## Hf2SSeTe2 in P3m1
rVV10 results
volume: 28 Å³ per atom

## Mo2W3C5 in Amm2
DFT-r2SCAN results
resistivity at 300 K: 11 μΩ cm

## GaAl$_2$N$_2$P in Cm, +2.4% equibiaxial strain in (100)
MS0 results
theoretical smallest direct gap: 0.998 eV

## AlB2P3 in P3m1, at 8 GPa
PBE0-1/3 results
volume: 13 Å³ per atom

## orthorhombic Cu$_2$GeSe$_3$, +0.5% equibiaxial strain in (010)
r²SCAN+SOC results
density of states within about 0.2 eV of the Fermi level: 0.134 states/eV per atom

## Mg$_4$IrNiIn$_2$ in P$\bar{6}$m2
DFT-HSE06 results
theoretical band gap: 0.0 eV

## ordered Hf$_{0.5}$Zr$_{0.5}$O$_2$ in Pmmn, m/n superlattice, m = 2, n = 2
HSE06+BSE results
refractive index at 589 nm with excitons: 2.306

## CrB-type YGe in Cmcm, +0.8% equibiaxial strain in (001)
DFT-r2SCAN results
lattice constant a: 4.314 Å
lattice constant b: 10.82 Å
lattice constant c: 3.939 Å
density: 5.835 g/cm³
mean distance to the nearest neighbour: 2.833 Å
shortest distance from Ge to its first shell of neighbours: 2.686 Å
measured: YGe (Cmcm): a = 4.262, b = 10.694, c = 3.941 Å (powder, diffraction, on the paper's own axes)

## IrPdCuGa in F$\bar{4}$3m, +2% equibiaxial strain in (001)
WC results
density of states within about 0.2 eV of the Fermi level: 0.353 states/eV per atom
mean Fermi velocity: 5.699 10⁵ m/s

## CdHgZn$_2$S$_4$ in R3m
DFT-r2SCAN results
theoretical band gap: 1.1 eV

## TiO$_2$ (anatase)
HSE06+D3(BJ) results
volume: 11 Å³ per atom
measured: volume 11.35 Å³/atom (298 K, diffraction)

## wurtz-stannite Ag$_2$CdSiS$_4$, -0.8% equibiaxial strain in (010)
DFT-HSE06 results
lowest optical phonon at the zone centre (negative if imaginary): 34.07 cm⁻¹

## ThTlInF6 in P-6
DFT-PBEsol results
mean electron effective mass: 0.56 electron masses

## Li$_3$BrI$_2$ in Imm2
DFT-r2SCAN results
mean electronic relative permittivity: 2.931
long-wavelength refractive index (mean over directions): 1.712

## Cu$_4$SnPbSe$_6$ in Cm
DFT-PBEsol results
lowest optical phonon at the zone centre (negative if imaginary): 37.70 cm⁻¹

## AuGa in I4$_1$/amd
r²SCAN-L results
volume: 18 Å³ per atom
measured: AuGa (Pnma): volume 17.14 Å³/atom (diffraction)

## epsilon-NiIn in P6/mmm
DFT-r2SCAN results
resistivity at 300 K: 8 μΩ cm

## Ba$_2$MgF$_6$ in I4/mmm
DFT-PBEsol results
theoretical smallest direct gap: 7.000 eV

## hexagonal InGaO$_3$
DFT-PBEsol results
lowest optical phonon at the zone centre (negative if imaginary): 82.83 cm⁻¹
mean electronic relative permittivity: 4.605
long-wavelength refractive index (mean over directions): 2.146
birefringence (extraordinary less ordinary index): 0.010

## palmierite-type Ba$_3$Nb$_2$O$_8$ in R$\bar{3}$m, -2.4% biaxial strain parallel to (0001), zero out-of-plane strain
DFT-PBEsol results
remark: without LO-TO splitting
highest zone-center phonon frequency: 865 cm⁻¹

## Mg$_6$GaSn in P4/mmm
optB88-vdW results
volume: 21 Å³ per atom

## SiP in R$\bar{3}$m, external pressure of 4.5 GPa
HSE06+D3(BJ) results
theoretical band gap: 0.0 eV
measured: SiP (Cmc21) at ambient pressure: band gap 1.71 eV

## Sn$_4$Zn$_2$S$_3$Se$_3$ in P3m1, at the lattice parameters of Hg$_4$Zn$_2$S$_3$Se$_3$
PET-OMAD-S (machine-learned potential) results
lowest optical phonon at the zone centre (negative if imaginary): -50.60 cm⁻¹

## RbLiZrF6 in P312
r²SCAN+D3(BJ)-ATM results
theoretical band gap: 7.8 eV